DFT results

DFT (r2SCAN) predicts that the (0001) surface of Tl2BaTe2O8 [R-3m] has a surface energy of 0.2 J/m².

r²SCAN+rVV10 gives YF<sub>3</sub> [Cmcm] a bulk modulus of 123 GPa.

r²SCAN+U predicts that SrCa2CuFe2O7 [P4/mmm] has a largest atomic moment of 3.74 μB, a magnetisation of 0.00 T and a lead of parallel spins over the best other order of -328 meV per magnetic atom.

HSEsol gives Ca<sub>2</sub>AlAsO<sub>6</sub> [P2<sub>1</sub>/c] a volume of 10 Å³ per atom.

hybrid DFT (HSE06) gives Rb2PtCr2Te4 [Fmmm] a computed least direct gap of 1.79 eV.

diffusion Monte Carlo on cohesion (with LDA's fixed nodes) predicts that MgB<sub>2</sub>C<sub>2</sub> [Pnnm] has a cohesive energy by diffusion Monte Carlo of 5.95 eV per atom.

r²SCAN+rVV10 gives Al<sub>2</sub>Sn<sub>3</sub>N<sub>4</sub> [R3m] a density of 5.97 g/cm³, a cohesive energy of 4.78 eV/atom and a states at Fermi level of 0.105 per eV per atom.

DFT (r2SCAN) predicts that ZrFeSn<sub>2</sub> [P-4m2] has a volume of 20 Å³ per atom.

DFT (r2SCAN) predicts that Li<sub>2</sub>Sr<sub>2</sub>O<sub>3</sub> [I4/mmm] has a volume of 15 Å³ per atom.

r²SCAN+U predicts that CdNiO<sub>2</sub> [R-3m] has a lead of parallel spins over the best other order of -5 meV per magnetic atom.

Measurements on MgFe2O4 (spinel, Fd-3m) find an ordered moment of 3.89 μB (for Fe, Fe3+ on tetrahedral A site, 14 mol% Mg on A sites, neutron diffraction) and a saturation magnetisation of 0.14 T. DFT (r2SCAN) gives MgFe<sub>2</sub>O<sub>4</sub> [I-43d] a largest atomic moment of 3.64 μB, a magnetisation of 0.00 T and a lead of parallel spins over the best other order of -285 meV per magnetic atom.

r²SCAN+rVV10 gives Th<sub>5</sub>CdAs<sub>4</sub> [R-3m] a bulk modulus of 95 GPa.

DFT (r2SCAN) gives YFe<sub>10</sub>Ge<sub>2</sub> [I4/mmm] a largest atomic moment of 2.84 μB, a magnetisation of 1.71 T, a size of the spin polarisation at Fermi level of 60 % and a lead of parallel spins over the best other order of 13 meV per magnetic atom.

Experiment gives Al2SiO5 (Pnma) a band gap of 9.1 eV (single crystal, XPS valence edge plus core-level electron energy loss onset). Experiment gives Al2SiO5 (andalusite, Pnnm) a density of 3.18 g/cm³ (specific gravity of mineral). hybrid DFT (HSE06) gives Al2SiO5 [Pmmn] a computed least direct gap of 7.21 eV, a density of 3.63 g/cm³ and an energy above competing phases of 41 meV/atom.

DFT (r2SCAN) gives Ag<sub>2</sub>TaSbO<sub>6</sub> [Imma] a formation energy of -1.7 eV per atom.

As measured, CrRhAs (P-62m) has a volume of 14.58 Å³/atom (diffraction). DFT (r2SCAN) predicts that CrRhAs [P-62m] has a volume of 15 Å³ per atom.

r²SCAN+rVV10 predicts that Lu3O4 [C2/m] has a volume of 14 Å³ per atom.

r²SCAN+rVV10 gives Ni<sub>2</sub>SeS [Pbcm] a formation energy of -0.4 eV per atom.

r²SCAN+rVV10 gives Li<sub>2</sub>Ba<sub>4</sub>ScOsO<sub>6</sub>F<sub>6</sub> [I4/mmm] a volume of 13 Å³ per atom.

DFT (r2SCAN) predicts that MoFeSi [Cmcm] has a formation energy of -0.3 eV per atom.

DFT (r2SCAN) predicts that VMn<sub>6</sub>C<sub>3</sub> [P6<sub>3</sub>mc] has a formation energy of 0.0 eV per atom.

DFT (r2SCAN) gives La<sub>7</sub>Zr<sub>5</sub>Os<sub>3</sub>O<sub>28</sub> [R-3m] a largest atomic moment of 1.24 μB, a magnetisation of 0.00 T and a lead of parallel spins over the best other order of -140 meV per magnetic atom.

Measurements on P2O5 (amorphous) find a bulk modulus of 25.3 GPa. r²SCAN+rVV10 gives P2O5 [C2/m] a bulk modulus of 38 GPa.

DFT (r2SCAN) predicts that a (30-32)-oriented FeNiP surface [P-62m] has a surface energy of 1.5 J/m².

r²SCAN+rVV10 predicts that Ga3Te2 [R3m] has a formation energy of -0.1 eV per atom.

hybrid DFT (HSE06) gives AgMn2AlTe4 [I-42m] a computed least direct gap of 2.77 eV and a computed band gap with spin-orbit coupling of 2.45 eV.

Measurements on BaSiO3 (P212121) find a density of 4.399 g/cm³ (orthorhombic, 298 K). DFT (r2SCAN) gives high-temperature BaSiO<sub>3</sub> a density of 4.41 g/cm³, an energy above competing phases of 15 meV/atom and a cohesive energy of 6.27 eV/atom.

r²SCAN+U gives LiNiO<sub>2</sub> [I4<sub>1</sub>/amd] a largest atomic moment of 0.98 μB, a magnetisation of 0.00 T and a lead of parallel spins over the best other order of -6.9 meV per magnetic atom.

r²SCAN+rVV10 gives LaBiPdS<sub>5</sub> [Pmc2<sub>1</sub>] a formation energy of -1.0 eV per atom.

DFT (r2SCAN) gives GdNbSiN<sub>4</sub> [Pna2<sub>1</sub>] a formation energy of -1.3 eV per atom.

As measured, TeO2 (α, P41212) has an optical gap of 3.75 eV. hybrid DFT (HSE06) predicts that rutile TeO<sub>2</sub> has a computed band gap of 0.4 eV.

r²SCAN+rVV10 predicts that Cu2MgSiTe4 [I-42m] has a density of 5.23 g/cm³, an energy above competing phases of 25 meV/atom and a cohesive energy of 3.43 eV/atom.